Computed values

Calculations on intermetallic ScPtSn$_2$ in P4/mmm with WC (remark: doubtful) yield a mean Fermi speed of 6.057 10⁵ m/s.
With GW (G₀W₀@PBE), we obtain for yttrium scandium gallium nitride (YScGaN$_3$) in Imm2 a computed bandgap of 1.77 eV.
Calculations on Na$_3$AuH$_4$O$_4$ in Cm with HSE06@PBE yield a computed minimum direct band gap of 1.330 eV.
Calculations on MgZnO2 in P3m1 (at 2.5 GPa) with GGA-PBEsol yield a relative volume change of -1.798 %.
Calculations on titanium niobium tungsten nitride (Ti$_3$Nb$_2$WN$_6$) in Cmmm with GGA-PBEsol yield a cell parameter a of 4.281 Å, a b of 12.87 Å, a length of lattice vector c of 4.288 Å, a mass density of 8.395 g cm⁻³ and an average distance from each atom to its closest neighbor of 2.137 Å.
With GGA-PBE, we obtain for chromium niobium molybdenum nitride (Cr$_2$NbMoN$_4$) in P3m1 a DOS within ~0.2 eV of E$_F$ of 0.492 states/eV per atom.
Calculations on titanium zirconium molybdenum carbide (Ti$_2$ZrMoC$_4$) in P2/m with PET-MAD-S 1.6 (machine-learned potential) yield a lowest optical phonon frequency at Γ (imaginary shown as negative) of 49.55 cm^-1.
Calculations on cubic TlI with r²SCAN yield a bulk elastic modulus of 20 GPa. When TlI (Cmcm) is measured, the bulk modulus is 17.1 GPa.
Calculations on sodium manganese palladium oxide (Na$_2$Mn$_3$PdO$_6$) in P$\bar{1}$ with PBE+U yield a cell parameter a of 6.248 Å, a b of 6.256 Å and a length of lattice vector c of 6.513 Å.
Calculations on Cr3Fe3Sn2 in P-6m2 (+1% uniaxial strain along [0001]) with GGA-PBE yield an average transverse strain of -0.272 %.
Calculations on TaZr3Si3Ge in Pm with PET-MAD-S 1.6 (machine-learned potential) yield a bulk elastic modulus of 143 GPa.
Calculations on cuprite Cu$_2$O (+3% [111] uniaxial strain, lateral dimensions fixed) with GGA-PBEsol (remark: without LO-TO splitting) yield an ω$_{max}$(Γ) of 632 cm^-1. In the lab, unstrained Cu2O (cuprite, Pn-3m) shows a highest zone-centre phonon of 605 cm⁻¹ (single crystal, infrared reflectance with Kramers-Kronig transformation).